DFT results

According to r²SCAN+D4, As₂O₂Cl₆ [P2₁/c] has a ΔEf of -0.8 eV/atom.

At the r²SCAN level, LiMnTe₂ [P3m1] (remark: the magnetic order is undecided) shows a highest magnetic moment on any atom of 4.20 μB, a μ0M of 0.39 T, a spin polarization ratio at the Fermi energy (absolute value) of 48 % and an energy gain of the FM state over the most stable alternative spin configuration of 1 meV per magnetic atom.

According to PBE0, Mg₃B₄O₉ [C2/c] has a mean atomic volume of 10 Å³ per atom.

According to r²SCAN, Ce2SbO2 [I4/mmm] has a mean atomic volume of 21 Å³ per atom. As measured, it has a volume of 22.05 Å³/atom (diffraction).

At the r²SCAN+U level, Sr₃Ni₂O₆ [C2/c] shows a mean atomic volume of 13 Å³ per atom.

At the PBE level, BaNiO₃ [P6₃mc] shows a ΔEf of -1.7 eV/atom.

At the PBE against the same structure level, K2ZnF4 [Fd-3m] (compare: structure) shows a PBE energy relative to the lower-energy structure reported in the trial of 65 meV/atom.

According to r²SCAN, Li₂Ni₃Si [P6₃/mmc] has a K0 of 118 GPa.

At the r²SCAN+rVV10 level, Rb₅Pd₂Cl₉ [I4/mmm] shows a highest magnetic moment on any atom of 0.81 μB, a μ0M of 0.00 T and an energy gain of the FM state over the most stable alternative spin configuration of -86 meV per magnetic atom.

According to r²SCAN+rVV10, HgPtSe₃ [C2/m] (remark: the crystal is unstable) has an exothermicity of the O₂ uptake reaction of 2.57 eV per molecule.

At the r²SCAN level, SrBiF₆ [C222] shows a calculated Eg of 1.2 eV.

According to G0W0@r²SCAN, KLiBeF4 [P63] has a minimum over k of Ec(k) − Ev(k) in r2SCAN-based G0W0 of 12.25 eV and an energy of the minimum direct gap above Eg in r²SCAN-based G₀W₀ of 0.08 eV.

At the r²SCAN level, ZrPdZn [Pnma] shows a ΔEf of -0.6 eV/atom.

At the a calculation of the electrons' pair interaction (RPA screening on LDA's bands, with Morel-Anderson retardation) level, Y2ZnTl [Fm-3m] shows an effective Coulomb repulsion μ* at a phonon energy scale of 25 meV of 0.16.

At the r²SCAN+U fit to orders level, MnSiF6 [R-3] (transition: Néel) shows a mean-field Néel temperature T_N from energy mapping of 2 K, a Curie-Weiss temperature from energy mapping of -2 K, a spin-wave bandwidth (total-energy mapping method) of 0.000 meV and a spin-wave velocity (total-energy mapping) of 0.1 km/s.

According to r²SCAN, Mn₃Fe₈SiS₁₆ [P4̄m2] has a total magnetic moment per atom of 0.8 μB per atom.